Simulation summary

Q: What does PBE0 give for monoclinic strontium orthostannate (Sr<sub>2</sub>SnO<sub>4</sub>) (P2<sub>1</sub>/c)?
A: The computed band-gap energy is 4.81 eV.
In the lab, Sr2SnO4 (Cmce) shows an optical gap of 4.6 eV (roughly, at an unstated temperature, by optical absorption).